MACE-MPA-0 (machine-learned potential) run on Cd₃SSeTe in Imm2 finished: min. optical phonon freq. at Γ (imag. as negative) = 35.04 cm⁻¹
PBEsol run on barium tetragermanate (BaGe₄O₉) in P321, ε_biax = +0.8% in the (112̄0) plane finished: min. optical phonon freq. at Γ (imag. as negative) = 47.84 cm⁻¹, orientationally averaged electronic relative permittivity εr,∞ = 3.539, zero-frequency electronic refractive index (directional average) = 1.881 [observed: unstrained BaGe4O9 (P321): refractive index = 1.797 (at 589 nm, in the basal plane, polarizing microscope)]